Calculated properties

Crystal	Space group	System	Method	Remark	Result	experiment
monoclinic AgCdSbS₄	No. 5	atomic ordering with C2 symmetry	r2SCAN50	doubtful: it includes the strain energy of another functional's geometry	relative energy vs. I4̄ ordering 251.5 meV per atom	-
cubic Fr₂TeCl₆	No. 225	-	PBEsol	-	electron effective mass m* 0.65 m0	-
NpAsTe	P4/nmm	+3% uniaxial strain along [001], other dimensions held	PBEsol	-	total magnetic moment per atom 1.21 Bohr magnetons per atom	-
Pb3HgSnS5	R3m	-	HSE06	-	computed minimum direct band gap 0.745 eV	-
BiHf5N4	C2/m	-	PBEsol	-	computed band gap E_g 0.00 eV	-
tetragonal V₃Ta₂Al	No. 123	-	SOGGA	-	electronic density of states near the Fermi level (within about 0.2 eV) 1.003 states/eV per atom	-
hexagonal WC	-	-	r2SCAN	-	c33 991.4 GPa; c44 314.0 GPa; ν_VRH 0.206; polycrystalline longitudinal sound velocity 7.165 km s⁻¹; transverse wave speed c_T in a polycrystalline solid 4.361 km s⁻¹; Debye characteristic temperature from elastic data 655.6 K	C33 = 972 GPa (single crystal), C44 = 328 GPa (single crystal), Poisson's ratio = 0.194, longitudinal speed of sound = 7.04 km/s (ceramic, hot-pressed, 2.8 wt% W2C, about 1% porosity), transverse speed of sound = 4.18 km/s (ultrasonic), Debye temperature = 453 K
orthorhombic Ge₃NbO₈	No. 65	using the Hf₃NbO₈ cell parameters	HSE06	-	computed band gap E_g 0.00 eV	-
cubic Ti₆Tl₂O	No. 225	-	HSE06	-	cell volume per atom 16.1 Å^3/atom	-
orthorhombic PtPd	No. 59	-	PBEsol+DMFT	-	maximum long-time d-shell magnetic moment in the paramagnetic phase 0.082 μ_B; largest instantaneous d-shell moment m_inst 0.757 μ_B; quasiparticle mass enhancement 1.059	-
orthorhombic NiSeO₃	No. 62	(001) biaxial strain, ε = -4.5%	HSE06	not the ground state	hole conductivity effective mass (directional harmonic mean) 2.610 m0; highest spin moment of any atom 1.755 μ_B; energy difference ΔE with respect to the unstrained lattice 27.36 meV per atom; average of the two in-plane principal stresses (tension taken as positive) -9.459 GPa	unstrained NiSeO3 (Pnma): ordered moment = 2.11 μB (for Ni, 2.3 K, neutron powder diffraction)
orthorhombic BaAg₂SiS₃Se	No. 36	-	vdW-DF-C09	doubtful: it includes the strain energy of another functional's geometry	relative energy vs. Cm ordering -0.816 meV per atom	-
monoclinic Sc₅In₃	No. 12	-	PBEsol	-	enthalpy of formation -0.40 eV/atom	-
orthorhombic Fe₅SbAs₃	No. 44	-	r2SCAN	-	total magnetic moment per atom 1.46 Bohr magnetons per atom	-
tetragonal Ir₂HgGa	No. 131	-	PET-OMAD-S (machine-learned potential)	-	enthalpy of formation 0.07 eV/atom	-
orthorhombic Cu₂CrSiSe₄	No. 31	(100) biaxial strain, ε = +1.2%	r2SCAN	-	total magnetic moment per atom 0.50 Bohr magnetons per atom	-